DFT results

HSE06 hybrid DFT gives tetragonal F1 Li1 Se1 Sr1 (space group P4/nmm, No. 129) (remark: doubtful) a reciprocal of the direction-averaged inverse hole effective mass of 0.758 m₀.
SCAN+rVV10 predicts that cubic Au1 Ir1 Y2 (space group Fm-3m, No. 225) has a density of states within about 0.2 eV of the Fermi energy of 0.457 states/eV per atom and a ⟨v_F⟩ of 7.617 10⁵ m/s.
HSE06 hybrid DFT gives monoclinic barium bismuthate (space group C2/m, No. 12) (-3% axial strain in the [001] direction) a distance from O to its farthest first-shell neighbor of 2.325 Å and an average lateral strain of 1.036 %.
PBEsol+U predicts that layered lithium chromium oxide (opposite spins on successive (10-11) layers) has a maximum local spin moment of 2.932 μB. As measured, LiCrO2 (R-3m) has an ordered moment of 2.68 μB (for Cr, give or take 0.13).
SevenNet-l3i5 (machine-learned potential) predicts that tetragonal C2 Ge2 Si3 Ta1 (space group P-4m2, No. 115) has a volume of 15.2 A^3/atom.
DD-r2SCANH predicts that CdPtF6 (space group P-31c) has a calculated E_g (direct) of 6.818 eV.
DFT (PBEsol) gives orthorhombic Mg4 Mo3 N8 W1 (space group Imm2, No. 44) ((001) biaxial strain, ε = -2%) an electron effective mass of 0.57 m₀.
PET-OMat-S (machine-learned potential) predicts that trigonal K2 N2 Ti1 (space group P-3m1, No. 164) ((0001) biaxial strain, ε = -2.4%) has a volume of 18.2 A^3/atom.
HSEsol predicts that triclinic C4H20B4Cl2N2O6 (space group P-1, No. 2) has a calculated E_g (direct) of 5.370 eV.
PET-OMat-S (machine-learned potential) gives orthorhombic Ir5 Mn1 Ta2 (space group Amm2, No. 38) a Voigt–Reuss–Hill shear modulus of 153.0 GPa, a Young's modulus (Voigt–Reuss–Hill average) of 378.9 GPa, an isotropic Poisson ratio (VRH) of 0.238, a polycrystalline longitudinal sound velocity of 4.816 km s⁻¹, a polycrystalline transverse sound velocity of 2.824 km s⁻¹ and a Debye temperature from elastic constants of 378.7 K.
HISS predicts that cubic In1 Ni2 U1 (space group Fm-3m, No. 225) ((001) biaxial strain, ε = +2.4%) has a density of states within about 0.2 eV of the Fermi energy of 0.701 states/eV per atom, a ⟨v_F⟩ of 3.692 10⁵ m/s, an E_strained − E_unstrained of 12.91 meV atom⁻¹ and an average in-plane stress (σ_xx + σ_yy)/2 (tensile > 0) of 4.975 GPa.
r2SCAN meta-GGA gives cubic Pb1 Sn3 Te4 (space group Pm-3m, No. 221) (under 6 GPa) a length of lattice vector a of 6.182 Å, a calculated density of 7.547 g/cm3, a mean NN distance of 3.091 Å, a shortest Sn–X distance (X in the first shell) of 3.091 Å, a distance from Sn to its farthest first-shell neighbor of 3.091 Å and a change in cell volume of -10.49 %.
HSE06+D3(BJ) gives monoclinic C4H9PO4S (space group Pc, No. 7) (+3% [001] uniaxial strain, lateral dimensions fixed) a calculated E_gap of 5.41 eV.
rVV10 gives orthorhombic Cl2 O1 Ru1 (space group Immm, No. 71) (under 2 GPa) a calculated E_gap of 0.00 eV.
SevenNet-0 (machine-learned potential) predicts that monoclinic Ge1 O3 Si1 (space group P2/c, No. 13) has a ΔH_f of -2.15 eV/atom.
r2SCAN meta-GGA gives orthorhombic C1 Mn2 (space group Pnnm, No. 58) (up-up-down-down antiferromagnetic order) a magnetic moment of 0.00 μB per atom.